Calculated properties

monoclinic N4Nb2VZr [P2/m], ↑↓↑↓ spin stacking of (010) planes / DFT (PBEsol) / mean atomic volume: 10.4 Å³/atom
tetragonal Ga4La2LuSc [P4/mmm] / DFT (PBEsol) / mean atomic volume: 22.2 Å³/atom
ZnAlAsSe [R3m] / DFT (PBEsol) / mean atomic volume: 22.6 Å³/atom
BiN2F5 [Immm] / HSE06+D3 (remark: doubtful: two programs disagree under rev-vdW-DF2) / mean atomic volume: 18.4 Å³/atom
GeSiC3 [Imm2], at 5 GPa / r2SCAN meta-GGA / mean atomic volume: 9.7 Å³/atom
trigonal sodium hexafluorozirconate [P-31m] / MS-B86bl / mean atomic volume: 15.0 Å³/atom; vs experiment: Na2ZrF6 (P21/c): volume 13.34 Å³/atom (diffraction)
rhombohedral CaCl6Ni [R-3] / PBEsol+U / mean atomic volume: 21.4 Å³/atom
monoclinic MoReSe6Ti [Cm], -3.6% isotropic strain within the (010) plane / rev-vdW-DF2 / mean atomic volume: 19.4 Å³/atom
CuAgGa2Se4 [P1] / r2SCAN meta-GGA / mean atomic volume: 23.6 Å³/atom
monoclinic AlCaCl5 [C2/c] / r2SCAN meta-GGA / mean atomic volume: 25.0 Å³/atom
tetragonal AgGe2Zr [P4/nmm] / r2SCAN meta-GGA / mean atomic volume: 18.0 Å³/atom
orthorhombic BaCu2S4Ti [I222], pressurized to 3 GPa / N12 / mean atomic volume: 20.7 Å³/atom
trigonal C3NbTiW [P3m1] / DFT (PBEsol) / mean atomic volume: 10.4 Å³/atom
ThFe2Si2 [I4/mmm], -1.2% uniaxial strain along [100] / PET-OMat-S (machine-learned potential) / mean atomic volume: 15.6 Å³/atom
hexagonal cobalt monogermanide [P6_3/mmc], hexagonal wurtzite as starting point / r2SCAN meta-GGA / mean atomic volume: 16.0 Å³/atom
tetragonal BeHgPbSe4 [I-4] / r2SCAN meta-GGA / mean atomic volume: 27.1 Å³/atom
NiAs-type barium oxide / rigid-ion Morse (force field) / mean atomic volume: 20.9 Å³/atom
rhombohedral Co2ILiO6 [R3] / DFT (PBEsol) / mean atomic volume: 9.7 Å³/atom
rhombohedral strontium zinc oxide [R-3m], -1% isotropic strain within the (10-10) plane / MACE-MPA-0 (machine-learned potential) / mean atomic volume: 19.2 Å³/atom; vs experiment: unstrained SrZnO2 (Pnma): volume 13.90 Å³/atom (diffraction)
tetragonal ordered W1.5Mo1.5Pt [P-4m2], -2.4% isotropic strain within the (001) plane / PET-OMat-S (machine-learned potential) / mean atomic volume: 15.5 Å³/atom
trigonal Mo3NbS7Se [P3m1] / HSE06+D3(BJ) / mean atomic volume: 17.2 Å³/atom
In6AlSb7 [R3m] / SevenNet-0 (machine-learned potential) / mean atomic volume: 35.6 Å³/atom
CsPF4 [C2] / PET-MAD-S 1.6 (machine-learned potential) / mean atomic volume: 20.7 Å³/atom
orthorhombic BrIrSe [Pmmn], pressurized to 3 GPa / BEEF-vdW / mean atomic volume: 23.0 Å³/atom